## Li2Sr3CaY2Mg10N12 (space group C2/m)
DFT (r2SCAN) results
volume per atom: 13.4 Å³ per atom

## Zr2SnO5 (space group C2/c)
hybrid DFT (HSE06) results
volume per atom: 13.6 Å³ per atom

## NaMo3Te3 (space group P63/m)
r2SCAN+rVV10 results
volume per atom: 24.4 Å³ per atom

## Au (space group R-3m)
r2SCAN+rVV10 results
volume per atom: 18.2 Å³ per atom
lab value: Au (Fm-3m): volume = 16.96 Å³/atom (diffraction)

## Ba3Si2O7 (space group R-3c)
DFT (r2SCAN) results
volume per atom: 17.8 Å³ per atom

## Ba2Sc10Mg6Zr14SiC19 (space group P-3m1)
DFT (r2SCAN) results
volume per atom: 17.2 Å³ per atom

## ordered Hf0.5Ti0.5Rh (space group I4/mmm)
DFT (r2SCAN) results
volume per atom: 16.0 Å³ per atom

## KNaLiTlF6 (space group P21)
DFT (r2SCAN) results
volume per atom: 14.4 Å³ per atom